First-principles data

## tetragonal CoScVS$_4$ in P4$_1$22
r2SCAN+rVV10 results
volume: 18.6 Å³ per atom

## rhombohedral CdMoTe$_2$ in R$\bar{3}$c
r2SCAN+rVV10 results
volume: 28.4 Å³ per atom

## orthorhombic Gd$_4$O$_5$ in Immm
r²SCAN results
volume: 14.3 Å³ per atom

## orthorhombic Mg$_3$WP$_4$ in Pca2$_1$
r2SCAN+rVV10 results
volume: 17.3 Å³ per atom

## monoclinic SrMnN$_2$ in P2$_1$/c
r²SCAN results
volume: 14.4 Å³ per atom

## tetragonal WO$_3$(N$_2$O$_4$) in P$\bar{4}$
r2SCAN+rVV10 results
volume: 13.4 Å³ per atom

## orthorhombic Ag$_3$ZnO$_2$ in Pmm2
r²SCAN results
volume: 14.6 Å³ per atom

## rhombohedral B$_6$O in R$\bar{3}$m
r²SCAN results
volume: 7.3 Å³ per atom
experimental value: volume 7.34 Å³/atom (diffraction)